Simulation summary

awaruite (FeNi3) (uniaxially strained by -1% along [110]) was studied in EAM (force field), where its volume equals 11 Å³/atom. When unstrained FeNi3 (Pm-3m) is measured, the volume is 11.14 Å³/atom (diffraction). Cs2KAc3Te6 (space group C2/m) was studied in DFT (PBEsol), where its bulk modulus equals 25 GPa. Within mTASK, Te2O2I7F (space group P1) (remark: doubtful) is found to have a mean electron mass of 0.65 m_e. Within mBJ, Ba2ZrSnN4 (space group I-4) is found to have a mean electron mass of 0.65 m_e. gamma-dimagnesium silicate was studied in optB88-vdW, where its energy of formation equals -3.0 eV/atom. As measured, it has a formation enthalpy of -512 kcal/mol (spinel, 298 K). 3R-tantalum(IV) sulfide (space group No. 160) ((0001) biaxial strain, ε = -2%) was studied in HSEsol, where its density of states within about 0.2 eV of the Fermi level equals 0.588 states/eV per atom and its mean Fermi velocity equals 3.462 10⁵ m/s. Within HSE06 hybrid DFT, HfNSc2 (space group No. 71) (under biaxial strain of +2.4% in the (001) plane, other dimensions fixed) is found to have a density of states within about 0.2 eV of the Fermi level of 0.464 states/eV per atom, a mean Fermi velocity of 3.952 10⁵ m/s, an energy relative to the unstrained cell of 20.98 meV/atom and a mean in-plane stress, positive in tension of 7.239 GPa. Within DFT (PBEsol), Na2Se4SiZn (space group No. 121) is found to have a hole mass (harmonic mean over directions) of 0.870 m_e, a shear modulus (Hill average) of 15.40 GPa, a Young's modulus (Hill average) of 39.77 GPa, an elastic constant C11 of 41.94 GPa and an elastic constant C12 of 29.61 GPa. Within r2SCAN meta-GGA, Zr6AuSn (space group Pm-3) is found to have a lattice constant a of 5.564 Å, a density of 8.322 g/cm³, a mean distance to the nearest neighbour of 2.819 Å and a mean distance from Zr to its 14 nearest neighbours of 3.233 Å. Within DFT (PBEsol), HfMg2O4 (space group No. 55) (remark: doubtful) is found to have an energy of formation of -3.0 eV/atom. KN2P (space group No. 227) (cell parameters taken from RbPN2) was studied in HSE06+BSE, where its refractive index at 589 nm with excitons equals 2.032. ordered Ga0.2Al0.8P (space group No. 82) ((110) biaxial strain, ε = +1%) was studied in DFT (PBEsol) (remark: without LO-TO splitting), where its top optical phonon equals 430 cm-1. Within vdW-DF3-opt2, IrTi5 (space group No. 123) is found to have a volume of 16 Å³/atom. Ag2Ga2STe3 (space group No. 5) was studied in DFT (PBEsol), where its hole mass (harmonic mean over directions) equals 0.128 m_e, its shear modulus (Hill average) equals 18.44 GPa, its Young's modulus (Hill average) equals 49.52 GPa, its Poisson's ratio (Hill average) equals 0.343 and its longitudinal speed of sound in a polycrystal equals 3.630 km/s. GaB2P3 (space group P3m1) (+1.6% biaxial strain in the (0001) plane) was studied in r2SCAN meta-GGA, where its volume equals 15 Å³/atom. Within HSE06+BSE, Al2Si2O7 (space group C2/m) (on the lattice of Sc2Si2O7) is found to have a refractive index at 589 nm with excitons of 1.831. When Al2Si2O7 (high-pressure phase) is measured, the refractive index is 1.757 (at 589 nm, mean index, synthesised above about 100 kbar, possible OH content). Within optB88-vdW, ordered TiS1.25Se0.75 (space group No. 6) (remark: doubtful: it includes the strain energy of another functional's geometry) is found to have an energy of formation of -1.5 eV/atom. θ-TaN (space group P-6m2) was studied in TPSS, where its volume equals 11 Å³/atom. Experiment gives TaN (P-6m2) a volume of 10.78 Å³/atom (diffraction). Within DFT (PBEsol), AlAu5Li (space group No. 123) is found to have a density of states within about 0.2 eV of the Fermi level of 0.309 states/eV per atom. Within GW (G0W0 from r²SCAN), In2Al3P5 (space group R3m) (on the lattice of In2Al3As5) is found to have a computed smallest direct gap of 1.979 eV. Within DFT (PBEsol), Eu4PtPd (space group C2/m) is found to have a density of states within about 0.2 eV of the Fermi level of 3.340 states/eV per atom, a spin polarisation near the Fermi level of 92.51 %, a shear modulus (Hill average) of 9.23 GPa, a Young's modulus (Hill average) of 24.34 GPa, a largest spin moment on one atom of 6.765 μB and a Poisson's ratio (Hill average) of 0.318. Lu5O9Y (space group No. 157) was studied in r2SCAN meta-GGA, where its energy of formation equals -3.8 eV/atom. Within r²SCAN+rVV10, InSiTe3 (space group No. 148) (remark: doubtful: it includes the strain energy of another functional's geometry) is found to have an energy of formation of -0.3 eV/atom. ordered IrIn0.5Ga0.5 (space group No. 123) was studied in vdW-DF-cx, where its lowest optical phonon at the zone centre (negative if imaginary) equals 74.74 cm⁻¹.